crystal	space group	case	method	remark	result	expt.
Ti5Ta2Nb	#42	neutral Vac_Ti (site 1 of 3), 32-atom cell, from the pure elements	DFT (PBEsol)	-	defect formation energy 2.2 eV	-
Cd2HgTe3	Imm2	-	HSE06 hybrid DFT	-	energy of formation -0.5 eV/atom	-
BaSrCaTcO6	#82	-	DFT (PBEsol)	-	calculated band gap 0.0 eV	-
Rh3Cu	#187	neutral Rh_Cu, 36-atom cell, Cu-rich	DFT (PBEsol)	-	defect formation energy -0.1 eV	-
TaTi2C2Si	P-3m1	neutral C interstitial, 48-atom cell	HSE06 hybrid DFT	-	density of states within about 0.4 eV of the Fermi level 0.214 states/eV per atom	-
BiS2 (bismuth disulfide)	#12	Sb_Bi (site 1 of 2), 1 in 12	HSE06+D3(BJ)	-	calculated widest gap near the Fermi level 1.702 eV; calculated gap between filled and empty levels 1.702 eV	BiS2 (monoclinic high-pressure phase, C2/m): band gap 1.1 eV (powder, UV-Vis-NIR spectroscopy)
V5FeC2	#31	-	r2SCAN meta-GGA	-	mean distance from Fe to its 2 nearest neighbours 2.007 Å	-
(110) Sc2RuCo surface	#225	11.0 Å film	AM05	doubtful: it includes the strain energy of another functional's geometry	surface energy 2.2 J/m2	-
BaH2O7Cl2	C2/c	Te substituting for Cl, 1 in 4	PBEsol+D3(BJ)	-	net spin moment of the cell 1 μB; largest spin moment on one atom 0.136 μB	-
(11-20) SrMgNiGa surface	#160	4.2 Å film	DFT (PBEsol)	-	surface energy 0.9 J/m2	-
Ti2Pd2Ni2InAl	#115	Fe_Pd, 1 in 8	HSEsol	-	density of states within about 0.4 eV of the Fermi level 0.514 states/eV per atom	-
Rb2AgCoCl6	#225	neutral Vac_Ag, 40-atom cell, from the pure elements	r2SCAN+rVV10	doubtful: the run may have ended in a false, metastable or unconverged electronic or spin state	defect formation energy 2.1 eV	-